Simulation summary

DFT-PBEsol run on rock-salt ZnO finished: longitudinal speed of sound in a polycrystal = 6.365 km/s, transverse speed of sound in a polycrystal = 3.169 km/s, elastic Debye temperature = 496.4 K; vs experimental value: ZnO (P63mc): longitudinal speed of sound = 6.4 km/s (300 K), transverse speed of sound = 2.84 km/s (Voigt-Reuss-Hill average of measured elastic constants); ZnO (wurtzite, P63mc): Debye temperature = 416 K (extrapolated to 0 K)
PET-OMat-S (machine-learned potential) run on MgCoNiIn [F-43m, cubic] finished: longitudinal speed of sound in a polycrystal = 4.862 km/s, transverse speed of sound in a polycrystal = 2.512 km/s, elastic Debye temperature = 343.0 K
DFT-r2SCAN run on HfFeZn2Ag2 [P-4m2, tetragonal], 2:2 superlattice finished: longitudinal speed of sound in a polycrystal = 4.282 km/s, transverse speed of sound in a polycrystal = 2.268 km/s, elastic Debye temperature = 297.8 K
PET-OMat-S (machine-learned potential) run on Be4CoAl [F-43m, cubic] finished: longitudinal speed of sound in a polycrystal = 9.459 km/s, transverse speed of sound in a polycrystal = 6.180 km/s, elastic Debye temperature = 974.9 K
optB86b-vdW run on galena (PbS) finished: longitudinal speed of sound in a polycrystal = 3.694 km/s, transverse speed of sound in a polycrystal = 2.074 km/s, elastic Debye temperature = 231.2 K; vs experimental value: longitudinal speed of sound = 3460 m/s (NaCl type), transverse speed of sound = 1900 m/s (300 K, ultrasonic pulse-echo), Debye temperature = 229 K (rock salt, 300 K)
DFT-PBEsol run on LaCeCu2Si2 [P-6m2, hexagonal], 2:2 superlattice finished: longitudinal speed of sound in a polycrystal = 4.837 km/s, transverse speed of sound in a polycrystal = 2.627 km/s, elastic Debye temperature = 322.3 K